r2SCAN+U run on MnO2 (P42/m) finished: atomic volume = 13.9 Å³/atom [experiment: MnO2 (P42/mnm): volume 9.25 Å³/atom (diffraction)]
r²SCAN run on RhAuAl₂ (P4/mmm, #123) finished: resistivity × MFP, worst axis = 11.7 ×10⁻¹⁶ Ω m²
r²SCAN run on SrTeF₆ (C2/m, #12) finished: CBM effective mass = 2.90 m_0
r²SCAN run on YFe₂Al₁₀ (Cmcm, #63) finished: main component Vzz of the EFG tensor at Y = 0.76 ×10²¹ V/m², (Vxx − Vyy)/Vzz at the Y site = 0.54, main component Vzz of the EFG tensor at Fe = 0.88 ×10²¹ V/m², (Vxx − Vyy)/Vzz at the Fe site = 0.48
r²SCAN run on ScAuP2 (P4/nmm) finished: electronic density of states at the Fermi level N(EF) = 0.31 per eV per atom
r²SCAN run on MnAuZn (P6̄2m, #189) finished: resistivity × MFP, worst axis = 16.2 ×10⁻¹⁶ Ω m², spin polarization of the current = 51 %
r2SCAN+U+rVV10 run on WSe₆ICl₆ (P1̄, #2) finished: me* (DOS) = 2.1 m_0, electron effective density of states (Nc) at 300 K = 7.4e+19 cm⁻³, separation between the lowest conduction band and the next one of the same spin = 0.06 eV, energy separation to the opposite-spin conduction band minimum = 0.30 eV, effective mass (holes) = 2.6 m_0, valence-band density-of-states effective mass = 3.5 m_0
r2SCAN+U+rVV10 run on CsFeI₃ (C2/c, #15) finished: Curie–Weiss θ = -51 K
r2SCAN+U run on KMnGa₂(PO₄)₃·2H₂O (C2/c, #15) finished: Curie–Weiss θ = -0.15 K
r²SCAN run on SrRhGa2 (Cmcm) finished: main component Vzz of the EFG tensor at Sr = -6.69 ×10²¹ V/m², (Vxx − Vyy)/Vzz at the Sr site = 0.77, Sr NQCC (absolute value) = 49.4 MHz, highest Sr NQR frequency = 7.81 MHz, main component Vzz of the EFG tensor at Rh = 6.52 ×10²¹ V/m², (Vxx − Vyy)/Vzz at the Rh site = 0.03
r²SCAN run on Ba₃Zn₂Ga₂ (C2/m, #12) (remark: metallic, and in good metals electrons carry most of the heat) finished: B/G = 2.91, longitudinal sound velocity = 2.67 km s⁻¹, vt = 1.29 km s⁻¹, mean acoustic wave velocity = 1.45 km s⁻¹, θD = 136 K, glass limit of κ_lat = 0.29 W/m·K
r2SCAN+U run on VSi₂O₆ (C2/c, #15) finished: ∂Eg/∂p = -4.4 meV/GPa, calculated band-gap deformation potential dE_g/d ln V = 0.54 eV, calculated direct-gap volume deformation potential aV = 0.58 eV, volume scaling exponent of the magnetic moment = 0.40, bulk modulus of elasticity = 124 GPa
r2SCAN+U+rVV10 run on Fe(CO3)2 (P-3) finished: O NQCC (absolute value) = 6.33 MHz, highest O NQR frequency = 1.86 MHz
r²SCAN run on TaMnRuSn (F4̄3m, #216) finished: modulus of rigidity = 126 GPa, modulus of elasticity in tension = 320 GPa, Poisson's ratio = 0.27, density = 12.5 g/cm^3, bulk modulus of elasticity = 236 GPa, universal anisotropic index = 0.00
r²SCAN run on Sr₂PdPt₃Al₄ (P4̄m2, #115) finished: resistivity × MFP, worst axis = 31.8 ×10⁻¹⁶ Ω m²
r²SCAN run on NaBiCdO₄ (Imma, #74) finished: me* (DOS) = 0.41 m_0, electron effective density of states (Nc) at 300 K = 6.5e+18 cm⁻³, energy separation to the next conduction band = 1.73 eV, effective mass (holes) = 3.1 m_0, valence-band density-of-states effective mass = 7.4 m_0, VB effective density of states at 300 K = 5.1e+20 cm⁻³
r2SCAN+rVV10 run on Tl₃USe₃ (P2₁/m, #11) finished: formation enthalpy = -0.85 eV atom⁻¹
r²SCAN run on Mo3FePtN (P213) finished: bare plasma frequency ωpl = 1.58 eV, root mean square (RMS) electron velocity on the Fermi surface = 1.45 ×10⁵ m/s, λ × ρ0 = 31.7 ×10⁻¹⁶ Ω m², spin polarization of the current = 13 %
r2SCAN+U run on CaMnF₄ (I4/mcm, #140) finished: formation enthalpy = -3.58 eV atom⁻¹
r²SCAN run on Na2Ag2CuCl6 (C2/m) finished: E_above_hull = 32 meV atom⁻¹, cohesive energy Ec = 2.95 eV atom⁻¹, density = 3.65 g/cm^3
r²SCAN run on MoRu3 (P-6m2) finished: imaginary part of the interband dielectric function at 3 eV = 29, imaginary part of the interband dielectric function at 5 eV = 9.8
HSE06 run on Eu6NbO12 (R-3) finished: calculated bandgap Eg for a single spin orientation = 5.57 eV
r2SCAN+U+rVV10 run on α-VTeO₄ finished: E_above_hull = 15 meV atom⁻¹, density = 5.19 g/cm^3, formation energy E_f calculated with spin–orbit coupling (SOC) = -1.813 eV atom⁻¹
HSE06 run on Li₄ZnRuO₆ (C2, #5) finished: calculated Eg^dir = 0.34 eV
r2SCAN+rVV10 run on Cs₃PmTm₂S₆ (C2/m, #12) finished: atomic volume = 28.6 Å³/atom
r²SCAN run on Sr₂FeN₂ (P1̄, #2) finished: modulus of rigidity = 33.4 GPa, modulus of elasticity in tension = 87.1 GPa, Poisson's ratio = 0.30, density = 4.65 g/cm^3, bulk modulus of elasticity = 73.5 GPa, universal anisotropic index = 0.34
r2SCAN+rVV10 run on Cu3TiTe3Se (R3m) finished: ⟨q_Bader⟩(Cu) = 0.18 e, ⟨q_Bader⟩(Ti) = 1.49 e, ⟨q_Bader⟩(Te) = -0.44 e, ⟨q_Bader⟩(Se) = -0.74 e
r²SCAN run on Y₆NiIn₂ (P6̄2m, #189) finished: In 5p electron count per atom (filled states) = 2.6, centroid of the occupied In 5p PDOS (EF = 0) = -1.52 eV
r²SCAN run on Rb₃K₂ReO₆ (C2/m, #12) finished: conduction-band effective mass at 6° from [101] = 1.3 m_0, conduction-band effective mass at 6° from [101̄] = 1.7 m_0, electron m* (∥ b) = 1.9 m_0
r²SCAN run on Ba₂Tb₂Cu₂Ti₂O₁₁ (P4/mmm, #123) finished: Neel point ignoring 4f magnetism = 226 K, TMF (4f moments excluded) = 385 K, θCW without 4f moments = -319 K, bandwidth of the spin-wave dispersion = 444 meV, speed of the fastest magnons = 140 km s⁻¹
r²SCAN run on HfTa₃Mn₄ (P4/mmm, #123) finished: imaginary part of the interband dielectric function at 0.5 eV = 21, imaginary part of the interband dielectric function at 0.75 eV = 15, imaginary part of the interband dielectric function at 1 eV = 13, imaginary part of the interband dielectric function at 1.25 eV = 12, imaginary part of the interband dielectric function at 1.5 eV = 18, imaginary part of the interband dielectric function at 2 eV = 32
r²SCAN run on Cr₂NiPt₉ (P4/mmm, #123) finished: formation enthalpy = -0.25 eV atom⁻¹